Simulation summary

formula & space group & system & measured & functional & result \\
\hline
Zn₂Pu & P6/mmm & - & - & WC & magnetic moment per atom 1.80 μB per atom \\
Pb5Ge4Si7 & Pm & +5.4% shear strain between [010] and [001] & - & DFT (PBEsol) & density of states within about 0.4 eV of the Fermi energy 0.240 states/eV per atom; strain energy 3.489 meV atom⁻¹; shearing stress (τ) 0.769 GPa \\
Sn₃Cu₃Pd₄Ni₂ & P3m1 & at 4 GPa & - & PET-MAD-S 1.6 (machine-learned potential) & atomic volume 14.3 A^3/atom \\
TaCaNO₂ & Imma & - & TaCaNO2 (perovskite, Pnma): optical gap = 2.4 eV (powder, 298 K, diffuse reflectance onset) & HSE06 hybrid DFT & theoretical Eg^dir 1.519 eV; orientationally averaged effective hole mass (harmonic average) 0.363 m0 \\
C₄H₅BrClN₃ & P1̄ & - & volume = 11.97 Å³/atom (158 K, diffraction) & HSE06+D3 & atomic volume 12.2 A^3/atom \\
AlCdSbSe & R3m & - & - & HLE17 & CBM effective mass 0.13 m0 \\
U2Ta & P6/mmm & - & - & DFT (PBEsol) & Debye temperature ΘD from the average sound velocity 320.0 K \\
InGaZnO4 & R3m & +1% biaxial strain in the (10-10) plane & - & DFT (PBEsol) & strain energy 1.542 meV atom⁻¹; avg. in-plane stress (+ = tension) 2.352 GPa \\
Cs2MgSi & Cmcm & - & - & r2SCAN meta-GGA & density ρ 3.112 g cm⁻³; average nearest-neighbor distance ⟨dNN⟩ 3.260 Å; lattice constant a 11.79 Å; unit-cell parameter b 8.617 Å; c 6.687 Å; mean Si-site bond distance (CN = 2) 2.578 Å \\
Hf₃GeN & Cmcm & -1.6% biaxial strain in the (100) plane & - & PET-MAD-S 1.6 (machine-learned potential) & atomic volume 15.7 A^3/atom \\
AuSr₂SbO₆ & C2/m & - & - & HSE06 hybrid DFT & CBM effective mass 2.53 m0 \\
AgAuLa & I4mm & - & - & DFT (PBEsol) & heat of formation -0.49 eV atom⁻¹ \\
Ti6O & P-31m & - & - & DFT (PBEsol) & density of states within about 0.2 eV of the Fermi energy 0.750 states/eV per atom \\
Ag₄Mo & I4/mmm & - & - & r2SCAN meta-GGA & theoretical band gap 0.00 eV \\
AuBaO₂ & Cmmm & - & - & r2SCAN meta-GGA & Debye temperature ΘD from the average sound velocity 227.1 K \\
AgCuAsO₃ & Pc & - & - & DFT (PBEsol) & mean As-site bond distance (CN = 6) 2.148 Å \\